trigonal W$_2$Mo$_2$S$_3$Se$_5$ (space group No. 156), -1% (0001) biaxial strain
functional: HSE06@PBE
theoretical band gap: 1.1 eV

trigonal Te (space group No. 152), -0.75% (10$\bar{1}$0) biaxial strain
functional: DFT (PBE)
theoretical band gap: 0.2 eV
lab value: unstrained Te (P3121): band gap 0.33 eV

cubic Ag$_3$NbSe$_4$ (space group No. 215)
functional: DFT (PBEsol)
theoretical band gap: 1.4 eV

LaRhO3 (space group R-3c), on the lattice of LaCoO3
functional: RPBE
theoretical band gap: 0.6 eV
lab value: unstrained LaRhO3 (Pnma): band gap 1.35 eV